Calculated properties

According to LDA, Bi3Cd2MnS6 (No. 12) (remark: not the ground state) has a density of states within about 0.4 eV of the Fermi level of 0.455 states/eV per atom, a spin polarisation near the Fermi level of 3.33 % and a largest spin moment on one atom of 3.063 μB. According to r2SCAN, 4H-Ge (P63/mmc) has a median energy of the optical transitions of 3.453 eV. At the HSE06 level, PtCaP (No. 26) shows a volume of 19.7 Å³/atom. According to vdW-DF2, PbGe2Se3 (No. 11) has a calculated band gap of 0.00 eV. According to PBEsol, ZnRh2Ba2 (No. 166) has a volume of 32.0 Å³/atom. At the PET-OMat-S (machine-learned potential) level, NiCo3Pt (No. 160) shows an energy of formation of 0.03 eV/atom. At the SOGGA11-X level, chalcopyrite CuBSe2 (I-42d) shows an onset of strong absorption (10 per μm) of 5.243 eV, a reflectance at 589 nm of 19.55 %, a refractive index at 589 nm of 2.586, an extinction coefficient at 589 nm of 0.000, a refractive index at 193 nm of 3.388 and an extinction coefficient at 193 nm of 1.566. At the MS1 level, Cd2Al2SiGeO8F2 (C2) shows an energy of formation of -2.44 eV/atom. At the PET-OMAD-S+D3(BJ) (machine-learned potential) level, Ba4PTe2Br (No. 139) shows a bulk modulus of 33 GPa. According to HSE06, CdHgMg2Te4 (No. 156) has an energy of formation of -0.73 eV/atom. At the PBEsol level, Zr3Sr2O8 (No. 12) shows a static permittivity of 16.5. According to r2SCAN, Ag5Pd4 (No. 12) has a volume of 16.2 Å³/atom. At the PBEsol+SOC level, MoNb (No. 44) shows a density of states within about 0.2 eV of the Fermi level of 0.630 states/eV per atom. According to r2SCAN, Ga4GeSb2Se (No. 121) has a mean electron mass of 0.03 m_e. According to WC, rhombohedral Bi (No. 166) has a density of states within about 0.2 eV of the Fermi level of 0.123 states/eV per atom. According to SG4, L12 Ni3Si has an elastic constant C44 of 149.7 GPa, a Poisson's ratio (Hill average) of 0.287, a longitudinal speed of sound in a polycrystal of 6.980 km/s, a transverse speed of sound in a polycrystal of 3.818 km/s and an elastic Debye temperature of 581.0 K. According to r2SCAN+rVV10, Pt3MoSe8 (No. 12) has a volume of 21.3 Å³/atom. At the rev-vdW-DF2 level, MoNbTi2S8 (No. 25) (ε_[100] = -2%, uniaxial) shows a volume of 18.5 Å³/atom. At the MACE-MPA-0+D3(BJ) (machine-learned potential) level, C2H2Cl4 (No. 14) shows a volume of 17.8 Å³/atom. Experiment gives C2H2Cl4 (P21/c) a volume of 18.25 Å³/atom (150 K, diffraction). At the HSE06 level, PtCrF6 (No. 2) (collinear AFM, moments changing sign from one (010) plane to the next) (remark: doubtful: it includes the strain energy of another functional's geometry) shows an energy relative to the ferromagnetic start of 0.45 meV per Cr atom. At the r2SCAN+D3(BJ) level, MgSn3O4 (P4mm) shows a volume of 17.3 Å³/atom. At the PET-OMat-S (machine-learned potential) level, NiPt4RuSi4 (No. 38) shows an energy of formation of -0.56 eV/atom. At the MACE-MPA-0 (machine-learned potential) level, CuAg2SiTe4 (No. 121) shows a volume of 29.8 Å³/atom. According to r2SCAN, RhV (No. 123) (ε_[100] = +1%, uniaxial) has a density of states within about 0.2 eV of the Fermi level of 1.055 states/eV per atom, a mean Fermi velocity of 4.450 10⁵ m/s, an energy relative to the unstrained cell of 1.246 meV/atom and a uniaxial stress, positive in tension of 3.223 GPa. According to PBEsol, In4Hf2SiO12 (P1) has a volume of 11.7 Å³/atom. According to r2SCAN, GaZn2Zr (No. 194) (at the lattice parameters of ZrCu2Ga) has a density of states within about 0.2 eV of the Fermi level of 0.474 states/eV per atom. At the HSE06+D3(BJ) level, Se3Te2 (No. 9) (biaxially strained by +3.6% in the (001) plane, cell otherwise fixed) shows a calculated band gap of 1.54 eV. In the lab, Te0.4Se0.6 (alloy, P3121) shows a band gap of 1.25 eV (film, transmittance and reflectance). According to r2SCAN, Ag2Te3 (No. 71) has a lattice constant a of 3.265 Å, a lattice constant b of 8.787 Å, a lattice constant c of 10.05 Å, a density of 6.894 g/cm³ and a mean distance to the nearest neighbour of 2.799 Å. At the TM level, In2Sc6N (No. 225) shows a calculated band gap of 0.00 eV. According to PET-OMat-S (machine-learned potential), MnCr4AgSe8 (No. 216) (ε_biax = -2.4% in the (001) plane) has an energy relative to the unstrained cell of 5.979 meV/atom and a mean in-plane stress, positive in tension of -1.736 GPa. According to HSE06, MgSn2O3 (No. 31) has a mean electron mass of 0.45 m_e. According to r2SCAN+rVV10, ReSnS4 (No. 12) (at the lattice parameters of SnReSe4) has a density of states within about 0.2 eV of the Fermi level of 0.381 states/eV per atom, a spin polarisation near the Fermi level of 46.30 % and a largest spin moment on one atom of 1.909 μB.